{"compound": "tetragonal TaNbPd", "space_group": "P4/nmm", "system": "biaxial ε_∥ = -4.5%, (001) plane", "method": "GGA-PBEsol", "volume [Å³ per atom]": 16}
{"compound": "post-perovskite MgSiO3", "system": "-1.2% [100] uniaxial strain", "method": "GGA-PBEsol", "volume [Å³ per atom]": 8, "experimental value": "unstrained MgSiO3 (Pbca): volume 10.42 Å³/atom (diffraction)"}
{"compound": "tetragonal Ti2Ni", "space_group": "I4/mcm", "method": "GGA-PBEsol", "volume [Å³ per atom]": 14, "experimental value": "Ti2Ni (Fd-3m): volume 14.94 Å³/atom (diffraction)"}
{"compound": "orthorhombic BeAu2GeSe4", "space_group": "Ama2", "method": "MACE-MPA-0 (machine-learned potential)", "volume [Å³ per atom]": 24}
{"compound": "monoclinic Sr2SnH8", "space_group": "C2/m", "system": "biaxial ε_∥ = +2%, (001) plane", "method": "r2SCAN meta-GGA", "volume [Å³ per atom]": 15}
{"compound": "NaGe6", "space_group": "Cmcm", "method": "HSE06 hybrid DFT", "volume [Å³ per atom]": 22}
{"compound": "MgCN2", "space_group": "R-3m", "system": "-3% uniaxial strain along [0001]", "method": "PET-OMat-S (machine-learned potential)", "volume [Å³ per atom]": 11}
{"compound": "orthorhombic V2Mn2FeAl", "space_group": "Cmcm", "method": "GGA-PBEsol", "volume [Å³ per atom]": 12}
{"compound": "tetragonal FePd5Sb", "space_group": "P4/mmm", "system": "-2.25% [110] uniaxial strain", "method": "MACE-MPA-0 (machine-learned potential)", "volume [Å³ per atom]": 17}
{"compound": "monoclinic HfTaNbWC4", "space_group": "Cm", "system": "-0.5% [001] uniaxial strain", "method": "HSE06 hybrid DFT", "volume [Å³ per atom]": 11}
{"compound": "C6H2F4O2", "space_group": "P21/c", "method": "HSE06+D3", "volume [Å³ per atom]": 11}
{"compound": "tetragonal Sr2Ag2MgO2Se2", "space_group": "I4/mmm", "method": "HSE06 hybrid DFT", "volume [Å³ per atom]": 19}